According to r²SCAN, cubic La2O6RuSb (space group Fm-3m) has an average volume per atom of 13.3 Å³ per atom. At the PBE level, intermetallic Mn<sub>5</sub>CoPd<sub>10</sub>Sn<sub>4</sub> (space group R-3m, #166) shows an average volume per atom of 16.1 Å³ per atom. Experiment gives unstrained LaMnSi2 (Cmcm) a volume of 18.86 Å³/atom (293 K, diffraction). According to PBEsol, lanthanum manganese silicide (LaMnSi<sub>2</sub>) (space group Cmcm, #63) (-1% biaxial strain in the (100) plane) has an average volume per atom of 17.8 Å³ per atom. At the EAM (force field) level, Fe6PtPd5 (space group P4/mmm) shows an average volume per atom of 13.3 Å³ per atom. According to r²SCAN, niobium arsenide (Nb<sub>5</sub>As<sub>6</sub>) (space group P6<sub>3</sub>/mcm, #193) has an average volume per atom of 18.9 Å³ per atom. At the PET-OMAD-S (machine-learned potential) level, hafnium zirconium oxide (HfZrO<sub>4</sub>) (space group Pc, #7) (-0.75% biaxial strain in the (100) plane) shows an average volume per atom of 11.4 Å³ per atom. At the PBE level, Sr4AsNbO8 (space group C2/m) shows an average volume per atom of 15.2 Å³ per atom. According to LDA, B8 BeSe has an average volume per atom of 14.1 Å³ per atom. At the LDA level, SrPbHfTiO<sub>6</sub> (space group I-4, #82) shows an average volume per atom of 12.4 Å³ per atom. At the RPBE level, Pb<sub>7</sub>S<sub>4</sub>Se<sub>3</sub> (space group R-3m, #166) (R-3m order with 29% unlike pairs) shows an average volume per atom of 29.4 Å³ per atom. According to MEAM (force field), L10 CoNi has an average volume per atom of 11.0 Å³ per atom. At the SevenNet-l3i5+D3(BJ) (machine-learned potential) level, LuAgPF (space group R3m) (at 8 GPa) shows an average volume per atom of 14.9 Å³ per atom.